Q: What does SevenNet-0 (machine-learned potential) give for Ge (Ia-3) (at 4 GPa) (remark: without LO-TO splitting)?
A: The maximum zone-center phonon frequency (no LO-TO splitting) is 213 cm-1.
Experimentally, Ge (diamond, Fd-3m) at ambient pressure has a highest zone-centre phonon of 300.7 cm⁻¹ (single crystal, 298 K, Raman scattering).

Q: What does PET-OMat-S (machine-learned potential) give for rhombohedral SnSi₆C₇ (R3m, #160) (remark: without LO-TO splitting)?
A: The maximum zone-center phonon frequency (no LO-TO splitting) is 899 cm-1.

Q: What does DFT (PBE) give for TiNbRu2 (P4/mmm) (-2.25% uniaxial strain along [110]) (remark: without LO-TO splitting)?
A: The maximum zone-center phonon frequency (no LO-TO splitting) is 290 cm-1.

Q: What does DFT (PBEsol) give for cubic TiO₂ (Fd-3m, #227) (remark: without LO-TO splitting)?
A: The maximum zone-center phonon frequency (no LO-TO splitting) is 994 cm-1.
As measured, TiO2 (rutile, P42/mnm) has a highest zone-centre phonon of 826 cm⁻¹ (Raman).

Task: estimate the DFT (PBEsol) result for orthorhombic In₂AlP₂As (Imm2, #44) (ε_[010] = -2%, uniaxial) (remark: without LO-TO splitting).
Answer: maximum zone-center phonon frequency (no LO-TO splitting) 426 cm-1

Q: What does MACE-MPA-0 (machine-learned potential) give for Sb2GaP3 (P-6m2) (remark: without LO-TO splitting)?
A: The maximum zone-center phonon frequency (no LO-TO splitting) is 208 cm-1.

Q: What does DFT (PBE) give for CuPt-ordered GaAlAs2 (R3m) (-4.5% uniaxial strain along [0001]) (remark: without LO-TO splitting)?
A: The maximum zone-center phonon frequency (no LO-TO splitting) is 370 cm-1.

Q: What does SevenNet-0 (machine-learned potential) give for hexagonal Ru₈SiGe₃ (P-6m2, #187) (remark: without LO-TO splitting)?
A: The maximum zone-center phonon frequency (no LO-TO splitting) is 307 cm-1.

Q: What does DFT (PBEsol) give for cubic NbRuSi (F-43m, #216) (remark: without LO-TO splitting)?
A: The maximum zone-center phonon frequency (no LO-TO splitting) is 268 cm-1.

Q: What does PET-OMat-S (machine-learned potential) give for ilmenite-type LiNbO₃ (R-3, #148) (remark: without LO-TO splitting)?
A: The maximum zone-center phonon frequency (no LO-TO splitting) is 751 cm-1.
As measured, it has a highest zone-centre phonon of 738 cm⁻¹ (powder, Raman scattering).

Q: What does DFT (PBE) give for CuPt-ordered InGaAs2 (R3m) (+2.4% biaxial strain in the (0001) plane) (remark: without LO-TO splitting)?
A: The maximum zone-center phonon frequency (no LO-TO splitting) is 237 cm-1.

Q: What does DFT-LDA give for GaAlSb2 (P3m1) (-3% biaxial strain in the (11-20) plane) (remark: without LO-TO splitting)?
A: The maximum zone-center phonon frequency (no LO-TO splitting) is 344 cm-1.

Q: What does DFT (PBE) give for ε-FeSi (P2₁3, #198) (P = 12 GPa) (remark: without LO-TO splitting)?
A: The maximum zone-center phonon frequency (no LO-TO splitting) is 500 cm-1.
Experimentally, FeSi (cubic B20, P213) at ambient pressure has a highest zone-centre phonon of 454 cm⁻¹ (single crystal, 4 K, far-infrared reflectivity).

Q: What does SevenNet-l3i5 (machine-learned potential) give for TeSiO4 (Cmmm) (remark: without LO-TO splitting)?
A: The maximum zone-center phonon frequency (no LO-TO splitting) is 746 cm-1.

Task: estimate the DFT (PBEsol) result for tetragonal Mg₂ZrTiO₆ (P4mm, #99) (remark: without LO-TO splitting).
Answer: maximum zone-center phonon frequency (no LO-TO splitting) 814 cm-1

Task: estimate the PET-MAD-S 1.6 (machine-learned potential) result for tetragonal NbTaB₂ (P4/mmm, #123) (remark: without LO-TO splitting).
Answer: maximum zone-center phonon frequency (no LO-TO splitting) 626 cm-1

Q: What does DFT (PBE) give for CdTe (biaxial ε∥ = +0.5%, (110) plane) (remark: without LO-TO splitting)?
A: The maximum zone-center phonon frequency (no LO-TO splitting) is 135 cm-1.
Experiment gives unstrained CdTe (F-43m) a highest zone-centre phonon of 141 cm⁻¹ (Raman scattering).

Task: estimate the DFT (PBEsol) result for HfSiC2 (P63mc) (at 5 GPa) (remark: without LO-TO splitting).
Answer: maximum zone-center phonon frequency (no LO-TO splitting) 863 cm-1

Task: estimate the SevenNet-0 (machine-learned potential) result for cubic Cr₄C₃N (Pm-3m, #221) (remark: not the ground state; without LO-TO splitting).
Answer: maximum zone-center phonon frequency (no LO-TO splitting) 408 cm-1

Q: What does DFT-LDA give for trigonal Ga₂AlAs₂Sb (P3m1, #156) (remark: without LO-TO splitting)?
A: The maximum zone-center phonon frequency (no LO-TO splitting) is 338 cm-1.

Q: What does DFT (PBEsol) give for rhombohedral Al₂NP (R3m, #160) (biaxial ε∥ = -1.2%, (0001) plane) (remark: without LO-TO splitting)?
A: The maximum zone-center phonon frequency (no LO-TO splitting) is 642 cm-1.

Q: What does PET-OMat-S (machine-learned potential) give for cubic FeCoZnSi (F-43m, #216) (remark: without LO-TO splitting)?
A: The maximum zone-center phonon frequency (no LO-TO splitting) is 272 cm-1.

Task: estimate the DFT (PBEsol) result for rhombohedral Al₄C₃ (remark: without LO-TO splitting).
Answer: maximum zone-center phonon frequency (no LO-TO splitting) 857 cm-1
Experiment gives it a highest zone-centre phonon of 864 cm⁻¹ (the highest of six Raman-active modes, at room temperature, by Raman spectroscopy, on a powder).

Q: What does DFT (PBE) give for tetragonal KCuH₃ (I4/mcm, #140) (remark: without LO-TO splitting)?
A: The maximum zone-center phonon frequency (no LO-TO splitting) is 1537 cm-1.